Calculated properties

Q: What does GFN1-xTB (tight binding) give for 1T-WS2 [P-3m1]?
A: The atomic volume is 16.2 Å3/atom.
As measured, WS2 (R3m) has a volume of 17.74 Å³/atom (diffraction).

Task: estimate the LDA result for Hg5S3Se2 [I-4m2].
Answer: heat of formation -0.24 eV atom⁻¹

Task: estimate the PBE result for PdNi7Ge7Si [Pm] (-1.6% biaxial strain in the (001) plane).
Answer: electronic density of states near the Fermi level (within about 0.4 eV) 0.358 states/eV per atom, E_strained − E_unstrained 5.291 meV/atom and mean in-plane normal stress in the tension-positive convention -3.601 GPa

Task: estimate the PBEsol result for ordered Sc₀.₅In₀.₅N [R3̄m, no. 166].
Answer: atomic volume 11.9 Å3/atom

Q: What does MACE-MPA-0 (machine-learned potential) give for WSeTe [P3̄m1, no. 164] (ordering with P3̄m1 symmetry, 0% of pairs unlike) (remark: doubtful: it includes the strain energy of another functional's geometry)?
A: The heat of formation is -0.30 eV atom⁻¹.

Task: estimate the WC result for Ge2HfTiO6 [I4mm] (remark: doubtful: it includes the strain energy of another functional's geometry).
Answer: heat of formation -2.26 eV atom⁻¹

Q: What does PBEsol give for a 2D sheet of NbReS₄ (under an in-plane biaxial strain of +1.2%)?
A: The min. optical phonon freq. at Γ (imag. as negative) is 141.4 cm-1.

Q: What does PBE give for HoCoIn [Pnma, no. 62]?
A: The heat of formation is -0.31 eV atom⁻¹.

Q: What does PBEsol give for Hf₄Sn₂SiGeO₁₆ [P4̄m2, no. 115] ([110] axis strained uniaxially by -1.6%)?
A: The atomic volume is 12.1 Å3/atom.

Q: What does r2SCAN give for Nb₂CoNi [Pmmm, no. 47] (remark: doubtful: it includes the strain energy of another functional's geometry)?
A: The heat of formation is -0.01 eV atom⁻¹.

Task: estimate the PBEsol result for AlTaN₂O [C2/m, no. 12] (under biaxial strain of +0.8% in the (001) plane).
Answer: a-axis length 7.659 angstrom, unit cell dimension b 7.955 angstrom, unit-cell edge length c 5.052 angstrom, mass per unit volume 7.023 g/cm^3, mean nearest-neighbor separation 1.919 angstrom and shortest O–X distance (X in the first shell) 1.977 angstrom

Q: What does r2SCAN give for Y₆ScGaN₈ [P2/m, no. 10] (remark: doubtful: it includes the strain energy of another functional's geometry)?
A: The heat of formation is -1.74 eV atom⁻¹.